DFT results

Task: estimate the PET-OMat-S (machine-learned potential) result for tetragonal HfCo<sub>4</sub>Ge<sub>6</sub> (No. 121).
Answer: average volume per atom 15.0 Å³/atom

Q: What does DFT-r2SCAN give for tetragonal Rb<sub>2</sub>Li<sub>2</sub>SeTe (No. 99)?
A: The average volume per atom is 29.6 Å³/atom.

Q: What does SevenNet-l3i5 (machine-learned potential) give for orthorhombic Ta<sub>3</sub>Nb<sub>2</sub>Au (No. 65)?
A: The average volume per atom is 18.3 Å³/atom.

Task: estimate the HSE06+D3 result for In2Al5GaTe3SeS4 (Cm).
Answer: average volume per atom 26.8 Å³/atom

Task: estimate the DFT-r2SCAN result for tetragonal Pt<sub>5</sub>Au<sub>4</sub> (No. 139).
Answer: average volume per atom 16.2 Å³/atom

Q: What does DFT-PBEsol give for BaCa7Pb16 (Pm)?
A: The average volume per atom is 30.5 Å³/atom.

Q: What does DFT-r2SCAN give for CaZn3RuO6 (R-3c)?
A: The average volume per atom is 12.1 Å³/atom.

Experimentally, HfO2 (P21/c) has a volume of 11.53 Å³/atom (diffraction).
Q: What does DFT-HSE06 give for rutile HfO2 (P42/mnm)?
A: The average volume per atom is 12.6 Å³/atom.

Task: estimate the DFT-PBEsol result for tetragonal Ti<sub>2</sub>Co<sub>5</sub>Cu (No. 139).
Answer: average volume per atom 11.3 Å³/atom

In the lab, BaMoO4 (I41/a) shows a volume of 16.67 Å³/atom (298 K, diffraction).
Task: estimate the PET-OMAD-S (machine-learned potential) result for scheelite-type BaMoO4 (I41/a).
Answer: average volume per atom 16.5 Å³/atom

Task: estimate the DFT-PBEsol result for monoclinic Ca<sub>2</sub>IrRhGa (No. 5).
Answer: average volume per atom 19.9 Å³/atom

Task: estimate the DFT-PBEsol result for monoclinic Ti<sub>3</sub>Co<sub>2</sub>Ni<sub>2</sub>Zn (No. 8).
Answer: average volume per atom 12.5 Å³/atom

Q: What does SevenNet-0 (machine-learned potential) give for BaCaO2 (P4/mmm)?
A: The average volume per atom is 18.7 Å³/atom.

Task: estimate the DFT-r2SCAN result for orthorhombic Hf<sub>4</sub>NbMoC<sub>6</sub> (No. 38).
Answer: average volume per atom 11.8 Å³/atom

Q: What does DFT-r2SCAN give for Ta2W3Mo2 (R-3m)?
A: The average volume per atom is 16.3 Å³/atom.

Task: estimate the SevenNet-0 (machine-learned potential) result for RbO3 (P21/c).
Answer: average volume per atom 19.1 Å³/atom